Calculated properties

We ran HSE06 on a neutral As-on-Sb antisite (As$_{Sb}$) in InGa$_3$As$_2$Sb$_2$ [Cmm2] (32-atom cell, from the pure elements) (remark: doubtful: it includes the strain energy of another functional's geometry) and found that its defect formation energy is -0.4 eV.
When Pb$_3$Sn$_3$S$_2$Se$_4$ [P$\bar{3}$m1] is calculated with r2SCAN, the lattice constant a is 4.262 Å, the lattice constant c is 20.92 Å, the density is 6.851 g/cm³, the mean distance to the nearest neighbour is 3.000 Å and the shortest distance between two atoms is 2.990 Å.
We ran PBEsol on Ag$_2$F$_5$(110) surface [C2/c] (9.6 Å film) and found that its work function is 7.1 eV.
When the (11-20) surface of Zr2Ti2C3N [R-3m] (6.3 Å film) is calculated with PBEsol, the work function is 3.2 eV.
We ran r2SCAN on C40 TiSi$_2$(11$\bar{2}$0) surface (8.6 Å film) and found that its surface energy is 1.9 J/m².
When Cu$_4$ZnHgGe$_2$S$_2$Se$_6$ [Cm] is calculated with WC (remark: doubtful: it includes the strain energy of another functional's geometry), the energy of formation is -0.3 eV per atom.
When a (110)-oriented slab of Co$_5$Pt$_4$ (about 11 Å thick ({100} on the underlying cubic axes)) is calculated with r2SCAN, the net moment is 1.3 μB per atom.
When Sr$_2$TaN$_3$ [C2/c] is calculated with HSE06, the lattice constant a is 6.020 Å, the lattice constant b is 11.27 Å, the lattice constant c is 12.59 Å and the β of the conventional cell is 92.15 °. Measurements on it find a = 5.984, b = 11.283, c = 12.581 Å (powder, diffraction, on the paper's own axes).
We ran HSE06 on the (010) surface of ScAgSnS3 [Cmcm] (6.8 Å film) and found that its ionization potential is 5.7 eV.
We ran HSE06 on YBiV$_2$O$_8$ [I$\bar{4}$m2] and found that its lattice constant a is 7.221 Å, its lattice constant c is 6.335 Å, its density is 5.306 g/cm³, its mean distance to the nearest neighbour is 1.808 Å and its shortest distance between two atoms is 1.696 Å.
When a neutral O vacancy (site 1 of 2) in RuAgBi2O6 [R3] (30-atom cell, from the pure elements) is calculated with r²SCAN+D3(BJ) (remark: doubtful: it includes the strain energy of another functional's geometry), the defect formation energy is 3.1 eV.
When Bi$_3$PS$_3$(010) surface [P2$_1$/m] (10.2 Å film) is calculated with PET-OMat-S (machine-learned potential), the surface energy is 0.5 J/m².
When Si3GeS4 [Cm] is calculated with r²SCAN+D3(BJ)-ATM (remark: doubtful: the gap is so narrow that the bands may be inverted), the hole mass (harmonic mean over directions) is 0.229 m_e.
When MgCrFe2B4 [Pmmm] is calculated with PBEsol, the net spin moment of the cell is 8.087 μB and the largest spin moment on one atom is 1.033 μB.
We ran r2SCAN on MgAl$_2$S$_4$ [I$\bar{4}$2m] and found that its hole mass (harmonic mean over directions) is 1.166 m_e, its shear modulus (Hill average) is 23.95 GPa, its Young's modulus (Hill average) is 61.62 GPa, its elastic constant C11 is 72.90 GPa, its elastic constant C12 is 55.03 GPa and its elastic constant C13 is 29.99 GPa.
We ran HSE06 on a (001)-oriented slab of Zr$_2$C (about 9 Å thick, with V for the outermost Zr) (remark: doubtful: this k-mesh is coarse for a metal) and found that its work function is 4.0 eV.